Computed values

| compound | space group | functional | B_0 [GPa] | lab value |
|---|---|---|---|---|
| titanium tin oxide Ti₂Sn₃O₁₀ | Cmm2 | r2SCAN | 218 | - |
| lanthanum gold oxide LaAuO₃ | P2₁/c | r2SCAN | 100 | - |
| CrGeO₄ | I4₁md | r2SCAN | 258 | - |
| TaNbO₂N₂ | P2₁ | r2SCAN | 276 | - |
| intermetallic Y₄MgCu | F-43m | r2SCAN | 47 | - |
| rubidium tetracyanoplatinate(II) (Rb₂Pt(CN)₄) | Imma | r2SCAN | 19 | - |
| magnesium ruthenium silicide Mg₂RuSi₂ | C2/m | r2SCAN | 101 | - |
| barium manganese germanide BaMn₂Ge₂ | I4/mmm | r2SCAN | 57 | - |
| C54 titanium disilicide | Fddd | r2SCAN | 149 | bulk modulus = 148.9 GPa (single crystal, Hill average of Nakamura's measured elastic constants) |
| scandium vanadium oxide ScV₂O₄ | I4₁/amd | r2SCAN+U | 185 | - |
| Co2P | Pnma | r2SCAN | 205 | - |
| intermetallic TaNi₄Al₃ | Im-3m | r2SCAN | 191 | - |
| holmium cobalt carbide Ho₂CoC | P2₁/m | r2SCAN | 97 | - |
| intermetallic YMg₂In₃ | P4/mmm | r2SCAN | 55 | - |
| LaPdSbO₆ | P312 | r2SCAN | 147 | - |
| GeSiTe3 | P-1 | r2SCAN+rVV10 | 12 | - |